## MgZnTe2 (space group P3m1), +1.6% biaxial strain in the (0001) plane
DFT-PBEsol results
ΔE vs. the undeformed cell: 3.532 meV/atom
mean in-plane normal stress in the tension-positive convention: 1.166 GPa

## Li₂Cu (space group #160)
PW91 results
formation energy per atom: 0.02 eV per atom

## zinc-blende cadmium selenide (space group #216)
rSCAN results
E − E_WZ: -0.09 meV/atom

## AgHZnP₂O₇ (space group #2)
HSE06@PBE results
calculated E_gap: 4.45 eV

## θ-alumina (space group #12), +1.6% biaxial strain in the (001) plane
DFT (LDA) results
calculated minimum direct band gap: 4.562 eV
experiment: unstrained Al2O3 (α (sapphire), R-3c): band gap 8.8 eV

## ordered HgS₀.₅Se₀.₅ (space group #156)
SevenNet-0 (machine-learned potential) results
G_VRH: 10.88 GPa
Hill-averaged Young's modulus: 30.17 GPa
single-crystal elastic constant C11: 60.29 GPa
single-crystal elastic constant C12: 39.41 GPa
single-crystal elastic constant C13: 33.07 GPa
single-crystal elastic constant C33: 68.19 GPa

## wurtzite AlP (space group P63mc)
DFT-PBE results
density: 2.307 g/cm^3
mean nearest-neighbour (NN) spacing: 2.381 Å
cell length a: 3.886 Å
lattice constant c: 6.379 Å
minimum pair distance r_min around Al sites: 2.381 Å
experiment: AlP (cubic, F-43m): density 2.4 g/cm³ (300 K)

## CdAl4As4S (space group R3m)
PET-OMat-S (machine-learned potential) results
volume per atom: 24.0 Å³ per atom

## WReSSe₃, free-standing 2D crystal, +3% biaxial strain in its plane
DFT-r2SCAN results
remark: doubtful
workfunction: 4.28 eV

## ordered TiVSi₁.₅Ge₀.₅ (space group #25), -1.5% uniaxial strain along [001]
DFT-PBE results
volume per atom: 14.3 Å³ per atom

## RuCo2IrSi8 (space group R3m)
PET-OMat-S (machine-learned potential) results
min. optical phonon freq. at Γ (imag. as negative): 63.35 cm-1

## barium hydride chloride (space group #194)
DFT-PBE results
volume per atom: 24.7 Å³ per atom
experiment: BaHCl (P4/nmm): volume 23.29 Å³/atom (diffraction)

## Ga₂B₃N₄P (space group #44)
DFT-PBE results
volume per atom: 9.3 Å³ per atom

## nickel monosilicide (space group #59), +1.5% biaxial strain in the (001) plane
DFT-r2SCAN results
calculated E_gap: 0.00 eV
experiment: unstrained NiSi (Pnma): band gap 0 eV (metallic, no gap)

## TiSeTe (space group P-6m2)
r²SCAN+rVV10 results
formation energy per atom: -0.91 eV per atom

## ScYO₃ (space group #161)
DFT-r2SCAN results
calculated E_gap: 5.10 eV
experiment: ScYO3 (phase not stated): band gap 5.8 eV (film, co-sputtered on Ge)

## mercury(II) phosphide (space group #224)
MACE-MPA-0 (machine-learned potential) results
min. optical phonon freq. at Γ (imag. as negative): -31.62 cm-1

## Mn2PdZn (space group P4/mmm)
PET-OMat-S (machine-learned potential) results
remark: not the ground state
volume per atom: 14.7 Å³ per atom

## BiAlO₃ (space group #167)
HSE06@PBE results
calculated E_gap: 3.63 eV

## La₂SSe₂ (space group #187), +1.2% biaxial strain in the (10-10) plane
DFT-PBE results
remark: without LO-TO splitting
top zone-centre optical mode: 306 cm-1

## SiGe (space group P3m1), -0.75% biaxial strain in the (0001) plane
DFT-PBE results
calculated E_gap: 0.53 eV
experiment: Si0.5Ge0.5 (alloy, amorphous): optical gap 1.45 eV (film, hydrogenated a-Si,Ge:H, about 50 at.% Ge, glow discharge, Tauc plot)

## GaB₄P₅ (space group #8)
PET-OMat-S (machine-learned potential) results
formation energy per atom: -0.30 eV per atom

## B₂NP (space group #156)
RPBE results
remark: doubtful: it includes the strain energy of another functional's geometry
formation energy per atom: -0.13 eV per atom

## InScO3 (space group P63/mmc), on the lattice of InGaO3
DFT-HSE06 results
calculated E_gap: 4.63 eV